| Crystal | Space group | System | Functional | Remark | Ionisation energy [eV] | measured |
|---|---|---|---|---|---|---|
| (100) tetragonal ZrOS surface | - | film thickness 5.4 Å | LDA | - | 6.0 | - |
| (100) Bi₂O₂S surface | I4/mmm | film thickness 3.8 Å | PBE+D3 | - | 5.1 | - |
| (100) SnZnO₃ surface | C2/m | film thickness 19.0 Å | PBE+D3(BJ) | - | 6.1 | - |
| GeBiSbTe4 | R3m | sheet, 1 layer | TPSS | doubtful | 5.0 | - |
| (010) ScKBr₄ surface | Cmmm | film thickness 5.3 Å | PBEsol | - | 6.3 | - |
| (112̄0) NiTeSe surface | P3m1 | film thickness 3.7 Å | PBEsol | - | 4.4 | - |
| GaAl2Sb3 | P3m1 | (11-20) surface, 8.8 Å film | HSE06@PBE | - | 5.1 | - |
| InTe | - | sheet | r2SCAN | - | 5.6 | - |
| wurtzite GaP | P63mc | (10-10) surface, 10.1 Å film | PBE+D3(BJ) | - | 5.3 | GaP (F-43m): ionisation energy 6.01 eV |
| ordered Hf₀.₅Ti₀.₅SSe | P2/m | atomically thin sheet, 1 layer thick | rVV10 | - | 5.7 | - |
| SiS2 | - | Ga substituting for Si in a sheet, 1 in 8 | HSEsol | - | 7.1 | - |
| PAsO₄ | Pnma | atomically thin sheet, 1 layer thick | HSE06@PBE | - | 10.1 | - |
| (110) rutile TiO₂ surface | - | film thickness 9.7 Å | LDA | - | 7.7 | ionisation energy 8.2 eV ((110) face) |
| (010) CsNC surface | Amm2 | film thickness 8.6 Å | PBEsol | - | 5.7 | - |
| (110) LaSO surface | Cmce | film thickness 10.7 Å | HSE06@PBE | - | 4.2 | - |
| (112̄0) ZnSiN₂ surface | R3m | film thickness 9.2 Å | PBE0@PBE | - | 6.8 | - |